First-principles data

Crystal; Symmetry; System; Method; Remark; Result; measured
RuTiCa2O6; P4/mmm, No. 123; -; HSE06; -; calculated energy band gap 0.0 eV; -
nickelous oxide (NiO); P4_2/mmc, No. 131; -; PBE; -; volume per atom 10 Å^3/atom; NiO (Fm-3m): volume = 9.08 Å³/atom (diffraction)
MnCe2N2Cl2; I4/mmm, No. 139; uniaxial [001] strain of +1%; PBEsol; -; "lattice parameter a 3.727 Å; lattice parameter c 16.28 Å; ρ 6.377 g/cm3; average nearest-neighbor distance 2.369 Å; shortest bond length from N to its first coordination sphere 1.863 Å; first-shell N bond distance (max.) 1.863 Å"; -
Pb5Li2; P4/mbm, No. 127; -; PBE; doubtful: the k-mesh, or the interpolation on it, may be too coarse; DOS within ~0.4 eV of EF 0.411 states/eV per atom; -
Sb3InO4Se2; Amm2, No. 38; external pressure of 16 GPa; PBEsol; -; "lattice parameter a 5.069 Å; length of lattice vector b 5.070 Å; lattice parameter c 11.20 Å; ρ 8.101 g/cm3; average nearest-neighbor distance 2.290 Å; shortest bond length from O to its first coordination sphere 2.116 Å"; -
PtCo2Fe3; P4/mmm, No. 123; -; PBE; -; "DOS within ~0.4 eV of EF 0.938 states/eV per atom; degree of spin polarisation around EF -49.45 %; highest spin magnetic moment among all atomic sites 2.780 Bohr magnetons"; -
plumbous chloride (PbCl2); -; nanosheet; PBE; -; calculated minimum direct energy gap 3.600 eV; -
TiSi2O6; C222, No. 21; sheared by +3% between the [001] and [100] axes; rigid-ion Morse (force field); -; "energy relative to the unstrained structure 0.681 meV atom⁻¹; shear stress 0.527 GPa"; -
Pb2Si2CGe3; Pm; -; SevenNet-0 (machine-learned potential); -; "polycrystalline shear modulus in the Voigt-Reuss-Hill approximation 11.86 GPa; Hill Young's modulus EH 32.91 GPa; isotropic Poisson ratio (VRH) 0.388; longitudinal wave speed cL in a polycrystal 3.284 km/s; aggregate shear-wave velocity VS 1.405 km/s; θD from the mean sound velocity 163.4 K"; -
CdAg; Pm-3m; on the lattice of MgAg; SevenNet-l3i5 (machine-learned potential); -; "c11 105.0 GPa; c12 112.7 GPa; c44 32.99 GPa"; -
Hf3Si5C4Ge4; P3m1, No. 156; external pressure of 5 GPa; PBEsol; -; DOS within ~0.4 eV of EF 0.249 states/eV per atom; -
NbTaLi2O6; R3, No. 146; external pressure of 3 GPa; r2SCAN; -; hole eff. mass (directional harmonic avg.) 2.173 m_0; -